{"formula": "monoclinic NaCa2PuO6", "sg": "P21/c", "xc": "r2SCAN meta-GGA", "magnetic moment at the Pu site [Bohr magnetons]": 1.15}
{"formula": "orthorhombic Na6FeF8", "sg": "Immm", "xc": "r2SCAN+U", "magnetic moment at the Fe site [Bohr magnetons]": 3.48}
{"formula": "tetragonal Ti5NiPd4", "sg": "P4/mmm", "xc": "r2SCAN meta-GGA", "magnetic moment at the Ni site [Bohr magnetons]": 0.34}
{"formula": "Na2CeNpCl8", "sg": "P-1", "xc": "r2SCAN+U", "magnetic moment at the Ce site [Bohr magnetons]": 0.99, "magnetic moment at the Np site [Bohr magnetons]": 3.68}
{"formula": "orthorhombic CoNi5Rh2", "sg": "Pbam", "xc": "r2SCAN meta-GGA", "magnetic moment at the Co site [Bohr magnetons]": 2.18, "magnetic moment at the Rh site [Bohr magnetons]": 0.89}
{"formula": "tetragonal LaCeO2Te", "sg": "I4mm", "xc": "r2SCAN meta-GGA", "magnetic moment at the Ce site [Bohr magnetons]": 0.92}
{"formula": "orthorhombic Co14NiPd", "sg": "Amm2", "xc": "r2SCAN meta-GGA", "magnetic moment at the Ni site [Bohr magnetons]": 0.80, "magnetic moment at the Pd site [Bohr magnetons]": 0.35}
{"formula": "orthorhombic CoNi3", "sg": "Pmmn", "xc": "r2SCAN meta-GGA", "magnetic moment at the Co site [Bohr magnetons]": 2.08, "observed": "CoNi3 (alloy, Fm-3m): ordered moment = 1.9 μB (for Co, neutron diffuse scattering)"}
{"formula": "monoclinic YCrW2O8", "sg": "P2/c", "xc": "r2SCAN+U", "magnetic moment at the Cr site [Bohr magnetons]": 2.56, "magnetic moment at the W site [Bohr magnetons]": 0.41}
{"formula": "Bi2CuRhO6", "sg": "P21/c", "xc": "r2SCAN+U", "magnetic moment at the Cu site [Bohr magnetons]": 0.61, "magnetic moment at the Rh site [Bohr magnetons]": -0.30}
{"formula": "tetragonal NbCo2Rh", "sg": "P4/mmm", "xc": "r2SCAN meta-GGA", "magnetic moment at the Nb site [Bohr magnetons]": -0.38, "magnetic moment at the Co site [Bohr magnetons]": 1.27}
{"formula": "tetragonal ScFePt6", "sg": "P4/mmm", "xc": "r2SCAN meta-GGA", "magnetic moment at the Fe site [Bohr magnetons]": 3.64}
{"formula": "CsAgNpS3", "sg": "Cmcm", "xc": "r2SCAN+rVV10", "magnetic moment at the Np site [Bohr magnetons]": 2.99}
{"formula": "triclinic CaCuHg2F8", "sg": "P-1", "xc": "r2SCAN+U", "magnetic moment at the Cu site [Bohr magnetons]": 0.79}
{"formula": "CrUS3", "sg": "Pnma", "xc": "r2SCAN meta-GGA", "magnetic moment at the Cr site [Bohr magnetons]": 3.13, "magnetic moment at the U site [Bohr magnetons]": 2.28}
{"formula": "tetragonal Ca5Ga2Bi", "sg": "I4/mcm", "xc": "r2SCAN meta-GGA", "magnetic moment at the Ga site [Bohr magnetons]": 0.08, "magnetic moment at the Bi site [Bohr magnetons]": 0.04}